Crystal; Space group; System; Method; Remark; Total magnetic moment per atom [μB/atom]; expt.
MoReS3Se; #156; -; TPSS; -; 0.04; -
BiFeO3; #99; on the lattice of BiRuO3; DFT-PBEsol; -; 0.69; BiFeO3 (perovskite): saturation moment per atom = 0.01 μB (in a saturating field, 5 K, weak ferromagnetism of canted antiferromagnet, epitaxial film, SQUID magnetometry)
MnVAsPb; P3m1; -; DFT-PBEsol; -; 0.74; -
Fe2TiO5; #36; -; DFT-PBE; -; 0.00; -
FeCl2; #136; -2.4% biaxial strain in the (001) plane, other dimensions held; DFT-PBE; not the ground state; 1.33; unstrained FeCl2 (R-3m): saturation moment per atom = 1.467 μB (single crystal, in a saturating field, 4.2 K, saturation magnetisation above the metamagnetic transition)
RuFeCTe; Pmn21; -; DFT-PBE; not the ground state; 0.34; -
NiAg; #123; -; DFT (LDA); -; 0.09; -
Fe3CoNi8; P2/m; +2.25% uniaxial strain along [001]; DFT (LDA); -; 1.29; -
Ba2MnMoO6; #225; +1.5% biaxial strain in the (001) plane; RPBE; -; 0.39; -
CoPtNi2; Cmmm; -; RPBE; -; 0.85; -
PdNi6; #148; +0.75% shear strain between [1-100] and [0001]; DFT-PBE; -; 0.61; -
CrFe2P12; #14; -; DFT-PBE; -; 0.13; -